Compound & Symmetry & Case & Theory & Remark & Result & experimental value \\
\hline
lead germanide PbGe$_3$ & P3m1 & - & rSCAN & - & electronic DOS in a window of about ±0.2 eV centered on the Fermi energy 0.145 states/eV per atom & - \\
macedonite (lead titanate) & - & ε$_{biax}$ = +1.6% in the (001) plane & DFT (PBEsol) & - & average volume per atom 12.5 Å^3/atom & unstrained PbTiO3 (P4mm): volume 12.62 Å³/atom (298 K, diffraction) \\
Sn2ZrTiO6 & Pmm2 & +2% uniaxial strain along [001] & optB88-vdW & doubtful & m$_e$* 1.41 mₑ & - \\
TlAlPAs & P3m1 & - & PBE+D3 & - & average volume per atom 25.4 Å^3/atom & - \\